First-principles data

- TiTaGe2 (space group Pmm2), -2% biaxial strain in the (100) plane: DFT (PBEsol) (remark: doubtful) energy relative to the unstrained cell 7.568 meV/atom
- SnGe<sub>2</sub>SiS<sub>5</sub> (space group Cm, monoclinic): DFT (PBE) density 3.718 g/cm³, mean distance to the nearest neighbour 2.356 Å, lattice constant a 11.82 Å, lattice constant b 5.388 Å, lattice constant c 8.608 Å, β of the conventional cell 132.5 °
- LiGaO<sub>2</sub> (lithium gallate) (space group Pna2<sub>1</sub>, orthorhombic): DFT-LDA computed band gap 3.5 eV [observed: band gap 5.6 eV (powder, optical band gap)]
- CaSrNF (space group R3m, rhombohedral), (0001) biaxial strain, ε = +1%: r2SCAN meta-GGA volume 17 Å³/atom
- ZrTi3NbN5 (space group I4mm): DFT (PBEsol) volume 10 Å³/atom
- ZrSe<sub>2</sub> (zirconium diselenide) (space group P2<sub>1</sub>/c, monoclinic): DFT-LDA volume 22 Å³/atom
- ZnBi<sub>2</sub>SiO<sub>6</sub> (space group R3, rhombohedral): HSEsol computed band gap 4.1 eV
- Co<sub>5</sub>Cu (space group P-62m, hexagonal): DFT (PBEsol) lattice constant a 4.264 Å, lattice constant c 4.000 Å, density 9.443 g/cm³, mean distance to the nearest neighbour 2.452 Å, shortest distance from Cu to its first shell of neighbours 2.461 Å, longest distance from Cu to its first shell of neighbours 2.462 Å
- anti-CdCl2-type cesium oxide (space group R-3m, rhombohedral), (0001) biaxial strain, ε = +2.4%: DFT (PBEsol) energy relative to the unstrained cell 3.181 meV/atom, mean in-plane stress, positive in tension 0.597 GPa
- In3Ga2Sb2As3 (space group R3m): DFT (PBEsol) (remark: doubtful: it includes the strain energy of another functional's geometry) formation energy -0.1 eV/atom
- Pb<sub>5</sub>SSe<sub>2</sub>Te<sub>2</sub> (space group R3m, rhombohedral), (0001) biaxial strain, ε = +2.4%: DFT (PBEsol) lattice constant a 4.487 Å, lattice constant c 52.18 Å, density 8.109 g/cm³, mean distance to the nearest neighbour 3.086 Å, shortest distance from Se to its first shell of neighbours 3.077 Å, longest distance from Se to its first shell of neighbours 3.093 Å
- Zn<sub>3</sub>S<sub>2</sub>Se (space group R3, rhombohedral): r2SCAN meta-GGA volume 21 Å³/atom
- Al5P2As3 (space group R3m): GFN1-xTB (tight binding) shear modulus (Hill average) 31.59 GPa, Young's modulus (Hill average) 82.10 GPa, elastic constant C11 118.4 GPa, elastic constant C12 47.09 GPa, elastic constant C13 39.07 GPa, elastic constant C33 126.6 GPa
- MnFeNi2 (space group C2/m), +2% uniaxial strain along [100]: MACE-MPA-0 (machine-learned potential) (remark: not the ground state) energy relative to the unstrained cell 4.147 meV/atom, uniaxial stress, positive in tension 5.715 GPa
- ZnSiN<sub>2</sub> (zinc silicon nitride) (space group P3m1, trigonal), +1% uniaxial deformation along [0001]: DFT (PBEsol) energy relative to the unstrained cell 1.128 meV/atom, uniaxial stress, positive in tension 3.598 GPa
- Ga<sub>2</sub>NAs (space group P-4m2, tetragonal): PBE0 (remark: doubtful: the run may have ended in a false, metastable or unconverged electronic or spin state) computed smallest direct gap 0.678 eV